First-principles data

r2SCAN meta-GGA gives ordered Sn$_{0.25}$Si$_{0.75}$C [Amm2, #38] a formation energy of 0.03 eV/atom. DFT (PBE) gives AuSn$_{8}$Sb [C222, #21] (under biaxial strain of -0.75% in the (001) plane) a volume of 28.1 Å³/atom. PET-OMat-S (machine-learned potential) predicts that Ca$_{2}$In$_{3}$As$_{3}$ [P4mm, #99] has a shear modulus (Hill average) of 13.05 GPa, a Young's modulus (Hill average) of 34.44 GPa, an elastic constant C11 of 55.85 GPa, an elastic constant C12 of 26.80 GPa, an elastic constant C13 of 21.53 GPa and an elastic constant C33 of 40.31 GPa. WC gives α-quartz GeO2 [P3221] (+1.5% uniaxial strain along [1-100], other dimensions held) an energy relative to the unstrained cell of 0.549 meV/atom and a uniaxial stress, positive in tension of 0.843 GPa. DFT (PBEsol) predicts that niobium hemicarbide [P$\bar{3}$m1, #164] has a density of states within about 0.2 eV of the Fermi level of 0.477 states/eV per atom and a mean Fermi velocity of 3.005 10⁵ m/s. As measured, unstrained BP (F-43m) has a volume of 11.77 Å³/atom (diffraction). PBE+D3 gives zinc-blende boron monophosphide (uniaxially strained by -2% along [110]) (remark: doubtful) a volume of 11.4 Å³/atom. Experimentally, unstrained Fe3TlTe3 (P63/m) has a volume of 22.84 Å³/atom (diffraction). DFT (PBE) predicts that Fe$_{3}$TlTe$_{3}$ [P6$_{3}$/m, #176] (uniaxially strained by +2.4% along [0001]) has a volume of 23.8 Å³/atom. r2SCAN meta-GGA gives actinium mononitride [P6$_{3}$mc, #186] (under biaxial strain of -0.75% in the (0001) plane) a lattice constant a of 4.254 Å, a lattice constant c of 6.355 Å, a density of 8.037 g/cm³, a mean distance to the nearest neighbour of 2.534 Å, a shortest distance from N to its first shell of neighbours of 2.534 Å and a longest distance from N to its first shell of neighbours of 2.553 Å. SevenNet-l3i5 (machine-learned potential) predicts that In$_{2}$SnSiO$_{7}$ [Cm, #8] has a shear modulus (Hill average) of 43.41 GPa, a Young's modulus (Hill average) of 114.6 GPa, a Poisson's ratio (Hill average) of 0.320, a longitudinal speed of sound in a polycrystal of 5.553 km/s, a transverse speed of sound in a polycrystal of 2.855 km/s and an elastic Debye temperature of 396.4 K. In experiments on GaAlO3 (alloy, R-3c), the band gap is 6.45 eV (film, XPS energy-loss onset). DFT (PBEsol) predicts that GaAlO3 [R3c] (-3% uniaxial strain along [0001]) has a calculated smallest direct gap of 3.948 eV. r2SCAN meta-GGA predicts that NbCoSi [P$\bar{6}$2m, #189] has a lattice constant a of 6.156 Å, a lattice constant c of 3.632 Å, a density of 7.519 g/cm³, a mean distance to the nearest neighbour of 2.434 Å, a shortest distance from Si to its first shell of neighbours of 2.364 Å and a longest distance from Si to its first shell of neighbours of 2.591 Å. DFT-LDA gives lanthanum lutetium oxide [R$\bar{3}$c, #167] (remark: without LO-TO splitting) a highest zone-center phonon frequency of 679 cm-1. DFT (PBE) predicts that Mg$_{2}$CdZn$_{5}$O$_{8}$ [R3m, #160] (under biaxial strain of +0.75% in the (0001) plane) has an energy relative to the unstrained cell of 0.594 meV/atom and a mean in-plane stress, positive in tension of 1.554 GPa. DFT-LDA predicts that anti-Ruddlesden-Popper Ba$_{4}$Sb$_{2}$O has a shear modulus (Hill average) of 23.56 GPa, a Young's modulus (Hill average) of 60.21 GPa, an elastic constant C11 of 91.10 GPa, an elastic constant C12 of 25.98 GPa and an elastic constant C13 of 24.96 GPa. PET-OMat-S+D3(BJ) (machine-learned potential) gives ordered In$_{0.25}$Ga$_{0.75}$P [P$\bar{4}$m2, #115] (at the lattice parameters of InGa$_{3}$As$_{4}$) an elastic constant C44 of 47.75 GPa, a Poisson's ratio (Hill average) of 0.137, a longitudinal speed of sound in a polycrystal of 4.918 km/s, a transverse speed of sound in a polycrystal of 3.189 km/s and an elastic Debye temperature of 359.5 K. DFT (PBEsol) predicts that PbVCO [P3m1, #156] has a lattice constant a of 3.238 Å, a lattice constant c of 6.860 Å, a density of 7.630 g/cm³, a mean distance to the nearest neighbour of 1.934 Å, a shortest distance from O to its first shell of neighbours of 1.642 Å and a longest distance from O to its first shell of neighbours of 1.642 Å. DFT (PBEsol) predicts that InGa$_{3}$B$_{4}$O$_{12}$ [R32, #155] has a volume of 9.5 Å³/atom. GFN1-xTB (tight binding) gives ordered Ge$_{0.75}$Si$_{0.25}$ [P3m1, #156] (remark: without LO-TO splitting) a highest zone-center phonon frequency of 323 cm-1. r2SCAN meta-GGA predicts that GaAl$_{5}$N$_{4}$As$_{2}$ [P3m1, #156] (under biaxial strain of +1.5% in the (0001) plane) has a density of states within about 0.4 eV of the Fermi level of 0.082 states/eV per atom. DFT (PBEsol) predicts that MgLa2S4 [Fd-3m] (at 3 GPa) has a calculated band gap of 1.45 eV. revPBE gives Sr$_{2}$RuNbO$_{6}$ [P4/mmm, #123] (at 1.5 gigapascals) a density of states within about 0.2 eV of the Fermi level of 0.286 states/eV per atom and a largest spin moment on one atom of 0.000 μB. DFT (PBE) predicts that MnCoSn$_{2}$O$_{6}$ [R3, #146] (under biaxial strain of +3% in the (0001) plane, other dimensions fixed) (remark: not the ground state) has a largest spin moment on one atom of 4.425 μB and a mean in-plane stress, positive in tension of 10.65 GPa. DFT (PBEsol) predicts that AgBiAsI [Pmc2$_{1}$, #26] has a volume of 29.2 Å³/atom. DFT (PBEsol) predicts that mu-phase Ta$_{7}$Fe$_{6}$ has a net magnetic moment of 0.49 μB/atom. PET-MAD-S 1.6 (machine-learned potential) predicts that ordered Ge$_{0.125}$Si$_{0.875}$ [P$\bar{4}$3m, #215] has a volume of 20.5 Å³/atom. PET-OMat-S (machine-learned potential) predicts that In$_{4}$PAs$_{2}$Sb [Amm2, #38] has a shear modulus (Hill average) of 23.60 GPa, a Young's modulus (Hill average) of 60.37 GPa, a Poisson's ratio (Hill average) of 0.279, a Vickers hardness (empirical estimate) of 3.563 GPa, a longitudinal speed of sound in a polycrystal of 3.857 km/s and a transverse speed of sound in a polycrystal of 2.134 km/s. PBE+D3 gives Au$_{4}$NF [P$\bar{4}$3m, #215] (at 5 gigapascals) a calculated band gap of 0.00 eV. optB88-vdW gives tetragonal NbRu (at 3 gigapascals) a density of states within about 0.2 eV of the Fermi level of 1.225 states/eV per atom and a mean Fermi velocity of 4.482 10⁵ m/s. In experiments on unstrained BC2N (phase not stated), the band gap is 2.0 eV. DFT (PBE) predicts that BC$_{2}$N [P222$_{1}$, #17] (under biaxial strain of -2.4% in the (010) plane) has a calculated band gap of 2.15 eV. In the lab, BaTiO3 (Pm-3m) shows a band gap of 3.41 eV (thermal gap from high-temperature equilibrium conductivity (above 600 C), conductivity minimum vs PO2). HSE03 predicts that cubic perovskite barium metatitanate has a calculated smallest direct gap of 3.032 eV. r2SCAN meta-GGA predicts that TaMo$_{3}$As$_{4}$ [Cmc2$_{1}$, #36] ([001]–[010] shear strain: +6.75%) has a mean distance to the nearest neighbour of 2.521 Å, a shortest distance from As to its first shell of neighbours of 2.481 Å and a longest distance from As to its first shell of neighbours of 3.057 Å. Measurements on CdO (Fm-3m) find a Debye temperature of 450 K. DFT (PBEsol) predicts that wurtzite cadmium monoxide has an elastic constant C44 of 17.86 GPa, a Poisson's ratio (Hill average) of 0.425, a longitudinal speed of sound in a polycrystal of 4.360 km/s, a transverse speed of sound in a polycrystal of 1.577 km/s and an elastic Debye temperature of 210.3 K.